* orthorhombic Pt-Cu-Al compound Pt2CuAl (Cmmm, no. 65): DFT-PBEsol longitudinal speed of sound in a polycrystal 4.758 km/s, transverse speed of sound in a polycrystal 2.393 km/s, elastic Debye temperature 334.3 K
* orthorhombic ordered InP0.25As0.25Sb0.5 (Ama2, no. 40): PET-OMAD-S (machine-learned potential) longitudinal speed of sound in a polycrystal 3.720 km/s, transverse speed of sound in a polycrystal 1.984 km/s, elastic Debye temperature 211.2 K
* cubic Nb-Ru-Co-Ti compound NbRuCoTi (F-43m, no. 216): PET-OMat-S (machine-learned potential) (remark: not the ground state) longitudinal speed of sound in a polycrystal 5.588 km/s, transverse speed of sound in a polycrystal 2.528 km/s, elastic Debye temperature 345.7 K
* GaSb (gallium antimonide): DFT-r2SCAN longitudinal speed of sound in a polycrystal 4.145 km/s, transverse speed of sound in a polycrystal 2.404 km/s, elastic Debye temperature 259.0 K [measured: longitudinal speed of sound = 4.26 km/s (298 K), transverse speed of sound = 2.52 km/s, Debye temperature = 265 K]
* hexagonal close-packed Al: WC longitudinal speed of sound in a polycrystal 6.208 km/s, transverse speed of sound in a polycrystal 2.778 km/s, elastic Debye temperature 366.3 K [measured: Al (Fm-3m): longitudinal speed of sound = 6.36 km/s (298 K), transverse speed of sound = 3080 m/s, or 3.08 km/s (mean value), Debye temperature = 385 K (calorimetric, Debye fit near T = 0.3 theta)]
* cubic Ti-Ru compound Ti15Ru (Pm-3m, no. 221): PET-OMat-S (machine-learned potential) longitudinal speed of sound in a polycrystal 5.342 km/s, transverse speed of sound in a polycrystal 2.497 km/s, elastic Debye temperature 325.5 K
* cubic Nb-Ga-Pb compound Nb6GaPb (Pm-3, no. 200): SevenNet-0 (machine-learned potential) longitudinal speed of sound in a polycrystal 5.005 km/s, transverse speed of sound in a polycrystal 2.261 km/s, elastic Debye temperature 287.2 K
* cubic Ta3WC4 (tantalum tungsten carbide) (Pm-3m, no. 221): PET-MAD-S 1.6 (machine-learned potential) longitudinal speed of sound in a polycrystal 5.754 km/s, transverse speed of sound in a polycrystal 3.222 km/s, elastic Debye temperature 481.8 K
* Li3CdIr4Rh4Al4 (P-43m): SevenNet-0 (machine-learned potential) longitudinal speed of sound in a polycrystal 5.001 km/s, transverse speed of sound in a polycrystal 2.317 km/s, elastic Debye temperature 324.6 K
* TaGe2 (I4/mmm): HISS longitudinal speed of sound in a polycrystal 5.763 km/s, transverse speed of sound in a polycrystal 3.652 km/s, elastic Debye temperature 476.7 K
* cubic Be4FeGe (beryllium iron germanide) (F-43m, no. 216), on the lattice of Be4FeSi: DFT-PBEsol longitudinal speed of sound in a polycrystal 8.248 km/s, transverse speed of sound in a polycrystal 4.819 km/s, elastic Debye temperature 786.6 K
* cubic Mg-Ca compound MgCa (Pm-3m, no. 221): DFT-PBEsol longitudinal speed of sound in a polycrystal 5.152 km/s, transverse speed of sound in a polycrystal 2.949 km/s, elastic Debye temperature 312.9 K
* cubic ordered W0.0625Mo0.9375 (Pm-3m, no. 221): EAM (force field) longitudinal speed of sound in a polycrystal 6.374 km/s, transverse speed of sound in a polycrystal 3.416 km/s, elastic Debye temperature 454.0 K
* AuCu3-type YSn3 (Pm-3m, no. 221): MACE-MPA-0 (machine-learned potential) longitudinal speed of sound in a polycrystal 3.473 km/s, transverse speed of sound in a polycrystal 1.606 km/s, elastic Debye temperature 181.1 K [measured: Debye temperature = 210 K (calorimetric)]
* DyPtPb (F-43m): MACE-MPA-0 (machine-learned potential) (remark: not the ground state) longitudinal speed of sound in a polycrystal 2.901 km/s, transverse speed of sound in a polycrystal 1.465 km/s, elastic Debye temperature 165.5 K
* cubic RhGe2 (rhodium germanide) (Fm-3m, no. 225): PET-MAD-S 1.6 (machine-learned potential) longitudinal speed of sound in a polycrystal 4.157 km/s, transverse speed of sound in a polycrystal 1.239 km/s, elastic Debye temperature 163.9 K
* cubic KBaTa2O6 (potassium barium tantalum oxide) (Fm-3m, no. 225): MACE-MPA-0 (machine-learned potential) longitudinal speed of sound in a polycrystal 6.152 km/s, transverse speed of sound in a polycrystal 3.471 km/s, elastic Debye temperature 481.4 K
* PtCo4Ni3 (Pmm2): DFT-PBEsol longitudinal speed of sound in a polycrystal 5.871 km/s, transverse speed of sound in a polycrystal 3.173 km/s, elastic Debye temperature 472.7 K
* cubic NaPb4Ta3O12 (sodium lead tantalum oxide) (Im-3m, no. 229): MACE-MPA-0 (machine-learned potential) longitudinal speed of sound in a polycrystal 4.862 km/s, transverse speed of sound in a polycrystal 2.626 km/s, elastic Debye temperature 361.0 K
* FeCo2S4 (C2/m): DFT-PBEsol longitudinal speed of sound in a polycrystal 6.308 km/s, transverse speed of sound in a polycrystal 3.664 km/s, elastic Debye temperature 515.1 K
* TaCo5 (C2/m): DFT-PBEsol longitudinal speed of sound in a polycrystal 5.719 km/s, transverse speed of sound in a polycrystal 3.004 km/s, elastic Debye temperature 445.5 K
* cubic Cu-Sn compound CuSn2 (Fm-3m, no. 225): DFT-PBEsol longitudinal speed of sound in a polycrystal 3.432 km/s, transverse speed of sound in a polycrystal 1.276 km/s, elastic Debye temperature 154.5 K
* cubic Mg-Ni-Al compound MgNi2Al (Fm-3m, no. 225): DFT-r2SCAN longitudinal speed of sound in a polycrystal 6.230 km/s, transverse speed of sound in a polycrystal 3.286 km/s, elastic Debye temperature 470.8 K
* cubic PbO (lead oxide) (Fm-3m, no. 225): AM05 longitudinal speed of sound in a polycrystal 3.752 km/s, transverse speed of sound in a polycrystal 1.973 km/s, elastic Debye temperature 251.5 K
* monoclinic ordered In0.5Al0.5P0.75Sb0.25 (Cm, no. 8): DFT-PBEsol longitudinal speed of sound in a polycrystal 5.157 km/s, transverse speed of sound in a polycrystal 2.825 km/s, elastic Debye temperature 322.3 K
* cubic Mn-Ir-Co-Sn compound MnIrCoSn (F-43m, no. 216): MACE-MPA-0 (machine-learned potential) longitudinal speed of sound in a polycrystal 4.564 km/s, transverse speed of sound in a polycrystal 1.940 km/s, elastic Debye temperature 265.9 K
* cubic MoCoIrGe (molybdenum cobalt iridium germanide) (F-43m, no. 216): PET-OMat-S (machine-learned potential) longitudinal speed of sound in a polycrystal 4.953 km/s, transverse speed of sound in a polycrystal 2.102 km/s, elastic Debye temperature 296.3 K
* cubic Rh-Co-Hg-Al compound RhCoHgAl (F-43m, no. 216), on the lattice of RhCoZnAl: MACE-MPA-0 (machine-learned potential) longitudinal speed of sound in a polycrystal 5.866 km/s, transverse speed of sound in a polycrystal 2.128 km/s, elastic Debye temperature 307.1 K
* L12 Cu3Au: SevenNet-0 (machine-learned potential) longitudinal speed of sound in a polycrystal 4.024 km/s, transverse speed of sound in a polycrystal 1.811 km/s, elastic Debye temperature 255.8 K [measured: Debye temperature = 285 K (calorimetric, ordered)]
* cubic Ta-Co-Cu compound TaCoCu4 (F-43m, no. 216): MACE-MPA-0 (machine-learned potential) longitudinal speed of sound in a polycrystal 5.194 km/s, transverse speed of sound in a polycrystal 2.673 km/s, elastic Debye temperature 386.1 K
* cubic Ti-Fe-Ga compound TiFe2Ga (Fm-3m, no. 225): DFT-PBEsol (remark: doubtful: the cell is unstable against strain in DFT) longitudinal speed of sound in a polycrystal 6.698 km/s, transverse speed of sound in a polycrystal 3.724 km/s, elastic Debye temperature 541.0 K
* cubic ordered Mg0.25Zn0.75Te (P-43m, no. 215): PET-OMat-S (machine-learned potential) longitudinal speed of sound in a polycrystal 3.616 km/s, transverse speed of sound in a polycrystal 1.919 km/s, elastic Debye temperature 203.6 K